optB86b-vdW gives K₃GeSe₃ [C2/m] a calculated direct gap E_g,dir of 1.957 eV.
hybrid DFT (HSE06) gives Cs₂BiOF₅ [I4mm] a calculated direct gap E_g,dir of 3.651 eV.
GW (G₀W₀@HSE06) gives antimonselite (antimony(III) selenide) (-1% biaxial strain in the (010) plane) a calculated direct gap E_g,dir of 1.446 eV. Experimentally, unstrained Sb2Se3 (orthorhombic, Pnma) has a smallest direct gap of 1.17 eV (298 K).
DD-PBE0 predicts that CaHgSe₂ [R-3m] has a calculated direct gap E_g,dir of 1.334 eV.
MN12-SX gives LaIrSi [P4/nmm] a calculated direct gap E_g,dir of 0.694 eV.
DFT-PBEsol predicts that orthorhombic lead dichloride (at 4 GPa) has a calculated direct gap E_g,dir of 3.771 eV. As measured, PbCl2 (orthorhombic, Pnma) at ambient pressure has a band gap of 4.86 eV (5 K, from n=1 and n=2 excitons, assumed hydrogenic, exciton series).
DFT-PBEsol predicts that ordered Mg₀.₅Zn₀.₅Hf₀.₅Ti₀.₅N₂ [P2/m] (+1.2% biaxial strain in the (001) plane) has a calculated direct gap E_g,dir of 0.834 eV.
DFT-PBEsol predicts that NaCl-type thallous bromide has a calculated direct gap E_g,dir of 1.834 eV. Experiment gives TlBr (Pm-3m) a smallest direct gap of 3.05 eV (optical).